Simulation summary

crystal  symmetry  case  theory  remark  result  measured
AlPtZr  #189  -  rSCAN  doubtful: it relaxed to a cell whose proportions differ from the given one's by over 8%  DOS within ~0.2 eV of EF 0.582 states/eV per atom  -
TiAs  P-6m2  -3% biaxial strain in the (0001) plane, other dimensions held  PBEsol+DMFT  -  highest long-lived on-site d-electron moment in the paramagnetic (PM) phase 0.302 μB; largest equal-time local magnetic moment of any d shell 1.629 μB; quasi-particle mass in units of the bare band mass 1.246  -
Fe3Ge  #221  +1.6% biaxial strain parallel to (001)  SevenNet-l3i5 (machine-learned potential)  -  E_strain 1.900 meV atom⁻¹; average in-plane stress (σxx + σyy)/2 (tensile > 0) 1.376 GPa  -
In3Lu6PN2  #12  -  vdW-DF2  -  DOS within ~0.4 eV of EF 0.413 states/eV per atom  -
AgCu3Cs4Po4  #121  -  r2SCAN meta-GGA  doubtful: the cell and its end members may not have kept one structure  excess enthalpy over a mechanical mixture of P4/nmm CsAgPo and P4/nmm CsCuPo 6.553 meV atom⁻¹  -
AlNbO4  Pnc2  -  DFT (PBEsol)  -  lowest zone-center optical phonon frequency (negative if imaginary) 144.2 cm⁻¹  -
WNb2  #164  -  r2SCAN meta-GGA  -  DOS within ~0.4 eV of EF 0.919 states/eV per atom; maximum zone-centre phonon frequency ω_max of the modelled cell 253.0 cm⁻¹  -
ScLaP2  #166  -  DFT (PBEsol)  -  DOS within ~0.2 eV of EF 0.148 states/eV per atom; shear modulus (VRH average) 51.10 GPa; Young's modulus (Voigt–Reuss–Hill average) 128.5 GPa; c11 150.5 GPa; c12 48.22 GPa; c13 63.73 GPa  -
Cr2Co  Fd-3m  -1% biaxial strain in the (111) plane  r2SCAN meta-GGA  -  lowest zone-center optical phonon frequency (negative if imaginary) 139.3 cm⁻¹  -
Ga2SeTe2  #166  -  LDA (VWN)  -  computed band-gap energy 0.0 eV  Ga2SeTe2 (defect zincblende, vacancies without long-range order, F-43m): band gap 1.27 eV (optical transmission and reflectance)
Sn2Eu  #164  -  PET-OMat-S (machine-learned potential)  -  volume 31 A^3/atom  -
Au4Cr  #87  -  HISS  not the ground state  total magnetic moment per atom 0.9 Bohr magnetons per atom  -
Mn2YSi2  #69  -  DFT (PBEsol)  -  total magnetic moment per atom 0.7 Bohr magnetons per atom  -
Sr3Lu2O5Te  P4/mmm  -  DFT (PBEsol)  -  θD from the mean sound velocity 291.1 K  -
Ga4BAs3Sb2  #8  -  r2SCAN meta-GGA  -  volume 23 A^3/atom  -
MgAs3P  #7  -  DFT (PBEsol)  -  transverse wave speed cT in a polycrystalline solid 2.586 km/s; θD from the mean sound velocity 305.2 K  -
Au6PdZn  #139  -  DFT-LDA  doubtful  DOS within ~0.2 eV of EF 0.328 states/eV per atom  -
Ag2MgGeSSe3  #8  -  DFT (PBEsol)  -  lowest zone-center optical phonon frequency (negative if imaginary) 33.52 cm⁻¹  -
Ba2LiNTe  #123  -  DFT (PBEsol)  -  enthalpy of formation -1.0 eV per atom  -
GaAu2CdBa  #119  -  r2SCAN meta-GGA  -  density 9.623 g/cc; ⟨dNN⟩ 2.904 Å; unit-cell parameter a 4.563 Å; ⟨d⟩ from the Cd site to its 4 NNs 2.749 Å  -
CoHfGe2  #129  +3% biaxial strain parallel to (110)  r2SCAN meta-GGA  without LO-TO splitting  highest-frequency Γ mode without LO–TO splitting 308 cm⁻¹  -
palmierite-type barium orthovanadate  -  under uniaxial strain of -0.75% in the [1-100] direction  HSE06 hybrid DFT  -  computed band-gap energy 5.4 eV  unstrained Ba3V2O8 (R-3m): band gap 3.57 eV (powder, UV-vis diffuse reflectance)
RbLi2OCl  P4/mmm  -  r2SCAN meta-GGA  -  electron band mass 0.50 m_0  -
NaBC  #194  -  HSE06 hybrid DFT  -  computed min. direct gap 1.831 eV  -
zinc metagermanate  #38  under uniaxial strain of +1% in the [010] direction  rigid-ion Morse (force field)  -  E_strain 0.858 meV atom⁻¹; uniaxial stress (+ tensile, − compressive) 1.968 GPa  -
CoIrV6  #200  -  PET-OMat-S (machine-learned potential)  -  volume 13 A^3/atom  -
Mo2SnN  P63/mmc  -  HSE06 hybrid DFT  -  volume 15 A^3/atom  -
Au8Ni  #139  -  r2SCAN meta-GGA  -  density 17.97 g/cc; ⟨dNN⟩ 2.819 Å; unit-cell parameter a 8.713 Å; unit-cell edge length c 3.979 Å; ⟨d⟩ from the Au site to its 12 NNs 2.881 Å  -
ZnMg5Se2Te4  #156  -  DFT (PBEsol)  -  enthalpy of formation -0.9 eV per atom  -
Ga2InBP4  #6  cell parameters taken from InGa2BAs4  MACE-MPA-0 (machine-learned potential)  without LO-TO splitting  highest-frequency Γ mode without LO–TO splitting 453 cm⁻¹  -
PtCoB2  #38  cell parameters taken from CoNiB2  DFT (PBEsol)  -  DOS within ~0.2 eV of EF 0.344 states/eV per atom; average electron speed at the Fermi level 5.021 10⁵ m/s  -
SnCuMg  #216  -  r2SCAN meta-GGA  -  enthalpy of formation -0.2 eV per atom  -